compound & symmetry & case & experiment & theory & remark & result \\
\hline
Pb3Ga2O6 & I4/mmm & - & - & PBEsol & - & calculated band-gap energy 1.50 eV \\
MgCd5Se4Te2 & P3m1 & - & - & r2SCAN & - & lattice constant a 4.421 Å; lattice constant c 21.65 Å; crystallographic density D_x 5.245 g/cm³; average nearest-neighbour interatomic distance 2.680 Å \\
Co2Pt2NiAl & P4mm & - & - & TPSS & - & magnetic moment 0.55 μB/atom \\
tetragonal scheelite BiVO4 & I41/a & - & BiVO4 (C2/c): highest zone-centre phonon = 831 cm⁻¹ (295 K, Raman scattering) & HSE06 & without LO-TO splitting & highest optical phonon frequency at Γ 857 cm⁻¹ \\
RbLiZnF6 & P312 & +0.75% uniaxial strain along [0001] & - & PET-OMAD-S (machine-learned potential) & - & volume per atom 15.7 Å³ per atom \\
SrCaRh2Zn & Imm2 & - & - & PBEsol & - & mean density of states in a window of roughly ±0.2 eV centred on E_F 0.579 states/eV per atom; Voigt–Reuss–Hill shear modulus 29.16 GPa; VRH Young's modulus 77.63 GPa; ν_H 0.331; polycrystalline longitudinal sound velocity 4.246 km s⁻¹; v_t (polycrystal) 2.134 km s⁻¹ \\
La2Rh2Ag & P2/m & -2.4% biaxial strain in the (001) plane & - & PBEsol & doubtful: it relaxed to a cell whose proportions differ from the given one's by over 8%; without LO-TO splitting & highest optical phonon frequency at Γ 162 cm⁻¹ \\
CdZnHg2STe3 & Amm2 & - & - & LDA+U & - & calculated band-gap energy 0.00 eV \\
Al5NAsP2Sb & Cm & - & - & SevenNet-l3i5 (machine-learned potential) & - & volume per atom 20.1 Å³ per atom \\
K4STe & R-3m & - & - & PET-OMat-S (machine-learned potential) & - & elastic modulus C44 8.83 GPa; ν_H 0.286; polycrystalline longitudinal sound velocity 3.414 km s⁻¹; v_t (polycrystal) 1.868 km s⁻¹; Debye temperature from elastic constants 180.7 K \\
KRb2Nb3O9 & P3m1 & - & - & PBEsol & - & static relative permittivity 31.5 \\
NbPdGe & P-6m2 & on the lattice of HfPdGe & - & WC & - & calculated band-gap energy 0.00 eV \\
TlZnF3 & Pm-3m & - & - & PET-MAD-S 1.6 (machine-learned potential) & - & volume per atom 14.0 Å³ per atom \\
K2SnHfSe4 & P2/m & +2.25% shear strain between [100] and [010] & - & r2SCAN & - & E_strained − E_unstrained 1.412 meV per atom; shear stress σ_s 0.713 GPa \\
Au5Ag & P4/mmm & on the lattice of Au5Cu & - & MACE-MPA-0 (machine-learned potential) & - & wavenumber of the lowest-lying optical phonon at the Brillouin zone centre (negative if imaginary) 45.70 cm⁻¹ \\
Cs3At2IBr3Cl3 & Cm & - & - & r2SCAN & - & average of the 14 shortest interatomic distances from the Cs site 4.024 Å \\
Ti3Pt2Si & P4/mmm & - & - & PBEsol & - & wavenumber of the lowest-lying optical phonon at the Brillouin zone centre (negative if imaginary) 67.89 cm⁻¹ \\
Ta4Nb2V & Cmmm & - & - & r2SCAN & - & volume per atom 17.7 Å³ per atom \\
Ge2MgSe2Te & Immm & - & - & PBEsol & - & volume per atom 22.9 Å³ per atom \\
Sc3AlN4 & I4/mmm & +0.5% biaxial strain in the (001) plane & - & mBEEF & - & E_strained − E_unstrained 0.764 meV per atom; avg. in-plane stress (+ = tension) 2.012 GPa \\
AgPdZn2 & P4/mmm & - & - & HSE06 & - & mean density of states in a window of roughly ±0.2 eV centred on E_F 0.284 states/eV per atom \\
Ti2NiAg & Fm-3m & - & - & r2SCAN & - & crystallographic density D_x 7.124 g/cm³; average nearest-neighbour interatomic distance 2.708 Å; lattice constant a 6.253 Å; average of the 8 shortest interatomic distances from the Ti site 2.708 Å \\
two-layer pseudowollastonite (CaSiO3) & - & +2% biaxial strain in the (001) plane & - & r2SCAN+D4 & - & calculated lowest direct bandgap 5.444 eV \\
AuSb & Fm-3m & - & - & SCAN+rVV10 & - & calculated band-gap energy 0.00 eV \\
TiW3N4 & P-6m2 & - & - & PET-OMAD-S (machine-learned potential) & - & E_form -0.76 eV per atom \\
ZrSiC2 & P3m1 & - & - & r2SCAN & - & E_form -0.14 eV per atom \\
BaSi2 & P4332 & +1% biaxial strain in the (111) plane & - & HSE06 & - & wavenumber of the lowest-lying optical phonon at the Brillouin zone centre (negative if imaginary) 54.59 cm⁻¹ \\
Sb3GaP4 & Pm & - & - & PBEsol & - & volume per atom 24.9 Å³ per atom \\
Sc2Te2O6ClF & Pm & - & - & PBEsol & - & CBM effective mass 1.52 m_0 \\
Cs2PdSe2 & Immm & on the lattice of Cs2PdS2 & - & r2SCAN+D3(BJ)-ATM & - & static relative permittivity 8.3 \\
MgSnF6 & R-3 & - & - & evGW0@r2SCAN & - & calculated lowest direct bandgap 10.61 eV \\
ZnInSn & P4/nmm & on the lattice of ZnInGa & - & PBEsol & - & average nearest-neighbour interatomic distance 2.662 Å; average of the 8 shortest interatomic distances from the Sn site 2.834 Å \\